First-principles data

Hf2CaBaO6 in Imm2, neutral oxygen vacancy (site 2 of 3), supercell of 30 atoms / DFT-HSE06 / calculated widest gap near the Fermi level 3.394 eV / calculated gap between filled and empty levels 1.585 eV
Sb2S2Se in C2/m / TASK / calculated widest gap near the Fermi level 1.435 eV / calculated gap between filled and empty levels 1.435 eV [expt.: Sb2S2Se (alloy, Pnma): band gap = 1.42 eV (film, optical transmission)]